Relaxed structures from a DFT study of interstitial Ta in WSe2 (P63/mmc)

They can include metastable forms and reference structures, such as a clean host or a free molecule. Learned potentials proposed many of the starting structures, and made any amorphous part.

A periodic cell (Se36TaW18, charge -1, atomic moments summing to 1.6 μB), relaxed in r2SCAN+rVV10 with forces of up to 0.14 eV/Å left:
55
Lattice="9.9001 0 0 4.95 8.5737 0 0 0 13.1509" pbc="T T T"
Se 2.475 1.462 0.659
Se 8.144 0.908 1.693
Se 4.855 6.597 1.696
Se 11.495 6.639 1.742
Ta 0.766 0.436 1.802
Se 5.021 0.93 1.804
Se 6.596 3.813 1.821
Se 9.851 3.812 1.788
Se 3.319 3.894 1.816
Se 8.218 6.638 1.786
W 3.164 1.829 3.311
W 11.5 4.763 3.433
W 9.873 7.583 3.432
W 13.125 7.58 3.421
W 6.613 1.896 3.485
W 4.95 4.779 3.496
W 8.259 4.774 3.497
W 9.666 2.02 3.566
W 6.578 7.357 3.575
Se 1.549 0.9 5.018
Se 4.847 0.963 5.033
Se 3.254 3.718 5.036
Se 11.518 6.653 5.104
Se 8.156 0.88 5.175
Se 6.566 3.789 5.153
Se 9.911 3.894 5.205
Se 4.833 6.627 5.181
Se 8.328 6.643 5.207
Se 3.288 1.898 8.076
Se 6.607 1.908 8.1
Se 9.873 1.895 8.114
Se 4.957 4.77 8.102
Se 8.232 4.753 8.142
Se 11.508 4.767 8.105
Se 6.577 7.603 8.112
Se 9.884 7.582 8.106
Se 13.173 7.608 8.145
W 4.98 0.921 9.721
W 3.287 3.853 9.722
W 1.628 0.94 9.75
W 8.234 0.953 9.788
W 6.581 3.801 9.789
W 9.892 3.797 9.787
W 4.941 6.66 9.788
W 8.234 6.672 9.788
W 11.518 6.652 9.794
Se 3.345 1.927 11.258
Se 6.573 1.888 11.446
Se 9.886 1.884 11.444
Se 4.922 4.748 11.444
Se 6.575 7.622 11.442
Se 11.542 4.741 11.451
Se 8.23 4.752 11.453
Se 9.879 7.624 11.452
Se 13.175 7.607 11.454

A periodic cell (Se36TaW18, charge -3, atomic moments summing to 1.7 μB), relaxed in r2SCAN+rVV10 with forces of up to 0.13 eV/Å left:
55
Lattice="9.9001 0 0 4.95 8.5737 0 0 0 13.1509" pbc="T T T"
Se 2.337 1.346 0.7
Se 5.056 0.935 1.745
Se 8.181 0.895 1.662
Se 9.853 3.821 1.733
Se 3.327 3.916 1.739
Se 4.875 6.645 1.671
Se 8.237 6.632 1.742
Se 11.491 6.636 1.72
Se 6.641 3.838 1.825
Ta 0.789 0.474 2.185
W 3.221 1.865 3.207
W 11.496 4.743 3.401
W 4.918 4.812 3.45
W 9.863 7.589 3.405
W 13.114 7.573 3.399
W 6.643 1.859 3.452
W 8.372 4.833 3.495
W 9.486 2.179 3.607
W 6.624 7.153 3.601
Se 1.486 0.872 4.775
Se 4.838 0.987 4.981
Se 3.266 3.701 4.982
Se 6.589 3.81 5.093
Se 11.514 6.647 5.073
Se 8.113 0.848 5.209
Se 4.79 6.602 5.192
Se 9.95 3.93 5.262
Se 8.373 6.66 5.253
Se 3.288 1.897 8.087
Se 6.603 1.906 8.1
Se 9.875 1.884 8.124
Se 8.233 4.75 8.147
Se 4.957 4.763 8.107
Se 11.511 4.765 8.118
Se 6.575 7.613 8.117
Se 9.885 7.587 8.129
Se 13.168 7.605 8.149
W 4.98 0.932 9.742
W 3.287 3.846 9.741
W 1.637 0.943 9.777
W 8.225 0.946 9.796
W 6.586 3.797 9.796
W 9.89 3.789 9.799
W 11.524 6.647 9.812
W 4.936 6.663 9.793
W 8.221 6.671 9.799
Se 3.353 1.94 11.307
Se 6.576 1.891 11.466
Se 9.88 1.882 11.463
Se 11.54 4.736 11.466
Se 4.926 4.75 11.455
Se 8.231 4.753 11.465
Se 6.571 7.62 11.459
Se 9.873 7.621 11.465
Se 13.178 7.608 11.472

A periodic cell (Se36TaW18, charge -2, atomic moments summing to 0.9 μB), relaxed in r2SCAN+rVV10 with forces of up to 0.12 eV/Å left:
55
Lattice="9.9001 0 0 4.95 8.5737 0 0 0 13.1509" pbc="T T T"
Se 2.382 1.423 0.562
Se 8.173 0.913 1.7
Se 4.876 6.622 1.699
Se 5 0.95 1.787
Se 6.614 3.824 1.839
Se 9.851 3.817 1.789
Se 3.327 3.862 1.809
Se 8.219 6.634 1.796
Se 11.496 6.64 1.764
Ta 0.833 0.476 1.963
W 3.138 1.804 3.315
W 11.507 4.737 3.439
W 9.858 7.609 3.437
W 13.145 7.584 3.419
W 6.621 1.89 3.48
W 4.949 4.796 3.494
W 8.293 4.786 3.518
W 9.63 2.079 3.61
W 6.594 7.291 3.621
Se 1.515 0.879 5.021
Se 4.84 0.982 5.033
Se 3.269 3.698 5.032
Se 6.568 3.792 5.144
Se 11.52 6.656 5.087
Se 8.141 0.874 5.19
Se 9.929 3.919 5.243
Se 4.816 6.616 5.206
Se 8.358 6.645 5.239
Se 3.288 1.897 8.06
Se 6.605 1.909 8.082
Se 9.873 1.893 8.1
Se 4.958 4.766 8.088
Se 8.23 4.752 8.138
Se 11.504 4.768 8.095
Se 6.572 7.601 8.096
Se 9.885 7.581 8.095
Se 13.17 7.607 8.138
W 1.624 0.934 9.736
W 4.985 0.918 9.706
W 3.286 3.859 9.708
W 8.23 0.958 9.776
W 6.576 3.795 9.779
W 9.894 3.79 9.778
W 11.514 6.649 9.787
W 4.942 6.656 9.776
W 8.229 6.679 9.777
Se 3.352 1.931 11.24
Se 6.572 1.886 11.44
Se 9.887 1.88 11.435
Se 4.921 4.747 11.436
Se 11.541 4.739 11.445
Se 8.228 4.753 11.441
Se 6.572 7.625 11.432
Se 9.878 7.626 11.447
Se 13.173 7.608 11.445

A periodic cell (Se36TaW18, charge -1, atomic moments summing to 1.7 μB), relaxed in r2SCAN+rVV10 with forces of up to 0.18 eV/Å left:
55
Lattice="9.9001 0 0 4.95 8.5737 0 0 0 13.1509" pbc="T T T"
Se 2.384 1.379 0.675
Se 5.029 0.936 1.748
Se 8.173 0.92 1.688
Se 4.878 6.622 1.688
Se 11.493 6.638 1.745
Se 6.625 3.832 1.848
Se 9.847 3.82 1.762
Se 3.322 3.893 1.755
Se 8.223 6.631 1.768
Ta 0.804 0.46 2.065
W 3.261 1.884 3.286
W 11.511 4.726 3.416
W 9.851 7.613 3.415
W 13.134 7.585 3.402
W 6.586 1.865 3.471
W 4.904 4.775 3.477
W 8.331 4.813 3.506
W 9.55 2.122 3.593
W 6.6 7.207 3.604
Se 1.518 0.883 4.839
Se 4.845 0.968 5.04
Se 3.256 3.715 5.042
Se 6.582 3.804 5.113
Se 11.516 6.651 5.065
Se 8.123 0.872 5.188
Se 9.939 3.919 5.241
Se 4.803 6.602 5.194
Se 8.363 6.656 5.239
Se 3.282 1.894 8.077
Se 6.605 1.907 8.102
Se 9.876 1.891 8.116
Se 4.955 4.767 8.102
Se 8.227 4.75 8.141
Se 11.51 4.768 8.112
Se 6.575 7.606 8.115
Se 9.886 7.586 8.114
Se 13.172 7.607 8.147
W 4.974 0.928 9.727
W 3.289 3.846 9.725
W 1.631 0.942 9.759
W 8.235 0.951 9.788
W 6.58 3.8 9.789
W 9.888 3.798 9.787
W 4.938 6.658 9.787
W 8.233 6.668 9.788
W 11.521 6.653 9.8
Se 3.347 1.933 11.279
Se 6.575 1.888 11.446
Se 9.884 1.889 11.443
Se 4.922 4.748 11.444
Se 11.54 4.738 11.45
Se 6.577 7.615 11.441
Se 8.228 4.75 11.453
Se 9.876 7.624 11.452
Se 13.176 7.607 11.457

A periodic cell (Se36TaW18, charge -3, net moment 2 μB), relaxed in HSE06 with forces of up to 0.16 eV/Å left:
55
Lattice="9.9001 0 0 4.95 8.5737 0 0 0 13.1509" pbc="T T T"
Se 2.342 1.347 0.703
Se 8.181 0.891 1.682
Se 4.873 6.648 1.693
Se 11.491 6.636 1.737
Se 5.06 0.937 1.759
Se 6.647 3.839 1.845
Se 9.852 3.823 1.753
Se 3.329 3.917 1.753
Se 8.239 6.629 1.758
Ta 0.789 0.477 2.189
W 3.21 1.856 3.193
W 11.497 4.745 3.402
W 9.863 7.588 3.405
W 13.114 7.573 3.405
W 6.643 1.861 3.455
W 4.923 4.808 3.45
W 8.371 4.836 3.502
W 9.475 2.185 3.614
W 6.629 7.147 3.605
Se 1.473 0.867 4.754
Se 4.834 0.992 4.96
Se 3.269 3.694 4.961
Se 6.591 3.811 5.082
Se 11.511 6.646 5.061
Se 8.106 0.842 5.2
Se 4.787 6.597 5.179
Se 8.38 6.661 5.247
Se 9.954 3.937 5.251
Se 3.291 1.898 8.1
Se 6.603 1.908 8.112
Se 9.876 1.881 8.134
Se 4.956 4.763 8.116
Se 11.507 4.764 8.129
Se 6.572 7.613 8.127
Se 9.884 7.586 8.137
Se 8.234 4.753 8.157
Se 13.17 7.604 8.16
W 4.979 0.931 9.74
W 3.291 3.847 9.74
W 1.64 0.946 9.778
W 8.229 0.949 9.794
W 6.585 3.801 9.793
W 9.889 3.785 9.798
W 11.523 6.648 9.808
W 4.94 6.66 9.793
W 8.221 6.678 9.797
Se 3.356 1.939 11.304
Se 6.574 1.892 11.448
Se 4.926 4.749 11.442
Se 11.538 4.734 11.449
Se 8.231 4.755 11.448
Se 9.874 7.623 11.448
Se 9.882 1.877 11.454
Se 6.569 7.622 11.451
Se 13.18 7.608 11.455

A periodic cell (Se36TaW18, charge -3), relaxed in HSE06 with forces of up to 0.15 eV/Å left:
55
Lattice="9.9001 0 0 4.95 8.5737 0 0 0 13.1509" pbc="T T T"
Se 1.987 1.145 0.308
Se 4.873 0.957 1.821
Se 8.234 0.963 1.789
Se 3.265 3.749 1.823
Se 9.877 3.835 1.805
Se 8.259 6.636 1.81
Se 11.503 6.644 1.806
Se 4.929 6.669 1.8
Se 6.642 3.85 1.884
Ta 0.963 0.541 2.26
W 13.135 7.607 3.434
W 3.23 1.866 3.484
W 6.567 1.865 3.471
W 11.517 4.725 3.475
W 4.882 4.767 3.477
W 8.389 4.836 3.543
W 9.856 7.612 3.476
W 9.593 2.195 3.658
W 6.701 7.19 3.669
Se 1.479 0.85 4.963
Se 4.902 0.964 5.112
Se 3.28 3.767 5.116
Se 6.603 3.823 5.086
Se 11.542 6.667 5.089
Se 8.118 0.894 5.178
Se 4.812 6.605 5.171
Se 9.958 3.963 5.307
Se 8.419 6.638 5.308
Se 3.291 1.897 8.044
Se 6.598 1.911 8.065
Se 9.871 1.895 8.075
Se 8.22 4.747 8.104
Se 4.953 4.757 8.06
Se 11.51 4.768 8.086
Se 6.574 7.599 8.077
Se 9.885 7.586 8.091
Se 13.164 7.603 8.103
W 1.639 0.949 9.704
W 4.972 0.935 9.689
W 8.227 0.951 9.732
W 3.295 3.839 9.687
W 6.577 3.802 9.748
W 9.874 3.799 9.739
W 4.929 6.646 9.727
W 8.229 6.657 9.742
W 11.521 6.652 9.757
Se 3.356 1.939 11.253
Se 6.575 1.888 11.392
Se 9.876 1.888 11.365
Se 8.224 4.75 11.405
Se 11.537 4.732 11.395
Se 4.917 4.751 11.394
Se 6.567 7.609 11.358
Se 9.872 7.625 11.401
Se 13.179 7.609 11.397

A periodic cell (Se36TaW18, charge -3, net moment 2 μB), relaxed in DD-RSH-CAM with forces of up to 0.13 eV/Å left:
55
Lattice="9.9001 0 0 4.95 8.5737 0 0 0 13.1509" pbc="T T T"
Se 2.351 1.352 0.697
Se 8.18 0.892 1.677
Se 9.851 3.822 1.75
Se 3.33 3.918 1.748
Se 4.874 6.647 1.688
Se 11.491 6.636 1.731
Se 5.061 0.936 1.753
Se 6.646 3.84 1.838
Se 8.238 6.629 1.755
Ta 0.789 0.477 2.18
W 3.214 1.858 3.194
W 11.498 4.745 3.4
W 9.864 7.589 3.404
W 13.113 7.573 3.402
W 6.643 1.86 3.454
W 4.922 4.808 3.45
W 8.369 4.834 3.501
W 9.475 2.181 3.614
W 6.625 7.148 3.606
Se 1.474 0.868 4.752
Se 4.834 0.992 4.965
Se 3.269 3.695 4.966
Se 6.591 3.811 5.085
Se 11.512 6.646 5.064
Se 8.105 0.842 5.204
Se 4.785 6.598 5.183
Se 8.38 6.661 5.247
Se 9.954 3.937 5.252
Se 3.29 1.897 8.096
Se 6.603 1.907 8.11
Se 9.876 1.883 8.133
Se 4.956 4.763 8.114
Se 11.507 4.764 8.127
Se 6.573 7.613 8.126
Se 9.884 7.585 8.135
Se 8.233 4.752 8.155
Se 13.169 7.605 8.159
W 4.979 0.931 9.74
W 3.291 3.847 9.74
W 1.639 0.945 9.779
W 8.229 0.949 9.796
W 6.585 3.799 9.795
W 9.889 3.788 9.8
W 11.523 6.648 9.81
W 4.939 6.661 9.794
W 8.222 6.675 9.799
Se 3.356 1.939 11.305
Se 4.925 4.749 11.447
Se 6.574 1.891 11.454
Se 9.883 1.879 11.459
Se 11.538 4.734 11.455
Se 8.23 4.754 11.454
Se 6.569 7.622 11.454
Se 9.874 7.622 11.454
Se 13.179 7.608 11.46

A periodic cell (Se36TaW18, charge -3), relaxed in DD-RSH-CAM with forces of up to 0.23 eV/Å left:
55
Lattice="9.9001 0 0 4.95 8.5737 0 0 0 13.1509" pbc="T T T"
Se 2.035 1.196 0.319
Se 4.874 0.962 1.82
Se 8.234 0.958 1.785
Se 3.266 3.744 1.827
Se 9.878 3.835 1.8
Se 8.255 6.639 1.811
Se 11.501 6.642 1.804
Se 4.922 6.661 1.793
Se 6.639 3.848 1.88
Ta 0.95 0.532 2.22
W 13.137 7.601 3.433
W 3.225 1.858 3.493
W 6.571 1.868 3.473
W 11.515 4.722 3.476
W 4.882 4.765 3.482
W 8.383 4.83 3.54
W 9.856 7.618 3.475
W 9.605 2.187 3.653
W 6.684 7.196 3.669
Se 1.477 0.846 4.976
Se 4.905 0.966 5.118
Se 3.279 3.763 5.122
Se 6.602 3.822 5.092
Se 11.538 6.666 5.092
Se 8.126 0.894 5.179
Se 4.807 6.601 5.18
Se 9.955 3.961 5.307
Se 8.416 6.639 5.301
Se 3.292 1.897 8.036
Se 6.602 1.912 8.061
Se 9.87 1.896 8.075
Se 8.219 4.747 8.102
Se 4.955 4.761 8.057
Se 11.505 4.768 8.081
Se 6.574 7.598 8.077
Se 9.882 7.58 8.087
Se 13.163 7.603 8.102
W 4.975 0.931 9.683
W 1.641 0.95 9.701
W 8.229 0.951 9.734
W 3.294 3.842 9.681
W 6.577 3.803 9.749
W 9.871 3.8 9.743
W 4.929 6.647 9.73
W 8.228 6.655 9.746
W 11.52 6.651 9.758
Se 3.363 1.941 11.243
Se 6.574 1.886 11.394
Se 9.88 1.888 11.372
Se 8.221 4.749 11.412
Se 11.537 4.731 11.399
Se 4.915 4.75 11.397
Se 6.568 7.615 11.366
Se 9.872 7.625 11.404
Se 13.176 7.608 11.401
